At the PET-OMat-S (machine-learned potential) level, rhombohedral MnZnSn2O6 (R3, No. 146) (remark: without LO-TO splitting) shows a top optical phonon of 578 cm-1.
At the PET-OMat-S (machine-learned potential) level, WTaO4 (P-421m) (remark: doubtful: it relaxed to a cell whose proportions differ from the given one's by over 8%; without LO-TO splitting) shows a top optical phonon of 789 cm-1.
As measured, GeO2 (rutile, P42/mnm) has a highest zone-centre phonon of 870 cm⁻¹ (single crystal, nonpolarized backscattering Raman). At the GGA-PBEsol level, α-cristobalite GeO2 (P4_12_12, No. 92) (remark: without LO-TO splitting) shows a top optical phonon of 908 cm-1.
According to PET-MAD-S 1.6 (machine-learned potential), tetragonal Rb2Mg2SbBi (P4mm, No. 99) (+2% uniaxial strain along [001]) (remark: without LO-TO splitting) has a top optical phonon of 252 cm-1.
According to GGA-PBEsol, rhombohedral ScInAl2O6 (R3, No. 146) (+1% biaxial strain in the (11-20) plane) (remark: without LO-TO splitting) has a top optical phonon of 672 cm-1.
According to EAM (force field), Fe3Cu5 (P4mm) (remark: without LO-TO splitting) has a top optical phonon of 277 cm-1.
At the PET-OMAD-S (machine-learned potential) level, monoclinic Pb3Sb (Pm, No. 6) (remark: without LO-TO splitting) shows a top optical phonon of 74 cm-1.
According to PET-MAD-S 1.6 (machine-learned potential), orthorhombic ordered Hf0.25Zr0.75Si (Pmm2, No. 25) (remark: without LO-TO splitting) has a top optical phonon of 357 cm-1.
According to PET-MAD-S 1.6 (machine-learned potential), MgHgZn6S8 (P3m1) (remark: without LO-TO splitting) has a top optical phonon of 404 cm-1.
According to LDA, a free-standing 2D crystal of GeSSe (+1.2% uniaxial strain in its plane, at right angles to a shortest lattice vector) (remark: without LO-TO splitting) has a top optical phonon of 366 cm-1.
According to GGA-PBE, ScNbO4 (P-4m2) (remark: without LO-TO splitting) has a top optical phonon of 636 cm-1.
At the SevenNet-l3i5+D3(BJ) (machine-learned potential) level, tetragonal NaAlS2 (I4_1/amd, No. 141) (remark: without LO-TO splitting) shows a top optical phonon of 489 cm-1.